Calculated properties

compound; symmetry; case; measured; theory; remark; ΔHf [eV/atom]
TaAs (tantalum arsenide); #225; -; -; MACE-MPA-0 (machine-learned potential); -; 0.04
RbBi2; Fd-3m; -; -; AM05+SOC; doubtful: it includes the strain energy of another functional's geometry; -0.32
Al4PN3; P-43m; -; -; optB86b-vdW; -; -1.08
HfZr2WCl12; #166; -; -; PET-MAD-S 1.6 (machine-learned potential); -; -1.55
AgAlHf2O6; P4/mmm; -; -; PBE; doubtful; -2.04
MgMnSeTe; Pmm2; -; -; PET-OMat-S (machine-learned potential); not the ground state; -0.65
RuNi; #123; -; -; PBE; -; 0.16
WTaS4; -; isolated sheet; -; MS2; doubtful: it includes the strain energy of another functional's geometry; -0.96
Ge3Sn; P-6m2; -; -; LDA; -; 0.07
Ta2O5 (tantalum pentoxide); #139; -; Ta2O5 (phase not stated): formation enthalpy = -2100 kJ/mol (298 K); PBE; doubtful: it includes the strain energy of another functional's geometry; -2.71
AgCuNiSn; #31; -; -; MS2; doubtful: it includes the strain energy of another functional's geometry; 0.00
ordered Ga0.25Al0.75N; #156; -; -; r²SCAN; doubtful: it includes the strain energy of another functional's geometry; -1.43
RhPt2Te6; #12; -; -; vdW-DF-C09; -; -0.28
Ca3CoNiO6; #167; -; -; PBE+U; -; -2.39
KBiHf2O6; Fm-3m; -; -; PBEsol; -; -2.60
Pd2GeAl; C222; -; -; BLYP; doubtful: it includes the strain energy of another functional's geometry; -0.26
B6Sb5N; #157; -; -; MACE-MPA-0+D3(BJ) (machine-learned potential); -; 0.37
AgAu4Sn; #187; -; -; PBEsol; -; -0.05
CoCu4O5; #156; -; -; LDA; doubtful: it includes the strain energy of another functional's geometry; -0.73
YScAl2N4; #47; -; -; AM05; doubtful: it includes the strain energy of another functional's geometry; -1.42
VMoN2; R-3m; -; -; PBE; doubtful: it includes the strain energy of another functional's geometry; -0.49
W2MoReTe8; #6; -; -; rev-vdW-DF2; -; -0.07
ordered PbSn2S1.5Se1.5; #10; -; -; PBEsol; -; -0.47
ordered Zr0.75Ti0.25S2; #38; -; -; PBE; -; -1.24
NbMnB2; #38; -; -; PBEsol; -; -0.58
GdCrGe3; #194; -; -; PBEsol; -; -0.45
Ti4CoAl7; #44; -; -; MACE-MPA-0 (machine-learned potential); -; -0.41
TaVW2; Pmmm; -; -; vdW-DF; -; -0.06
HfGe2SiO8; #47; -; -; r²SCAN; -; -2.40
ZnGeN2 (zinc germanium nitride); #160; -; -; RPBE; -; -0.04
HfTiO4; P-4m2; -; HfTiO4 (orthorhombic alpha-PbO2 type, disordered, Pbcn): formation enthalpy = -2034 kJ/mol (powder, 298 K, oxide-melt solution calorimetry with tabulated oxide enthalpies); LDA; -; -3.54
Y3FeAu4Cd; #148; -; -; PBE; -; -0.55